4H-silicon carbide (P6₃mc) was studied in SevenNet-0 (machine-learned potential), where its mean atomic volume equals 10.5 Å³/atom. Measurements on SiC (R3m) find a volume of 10.33 Å³/atom (diffraction).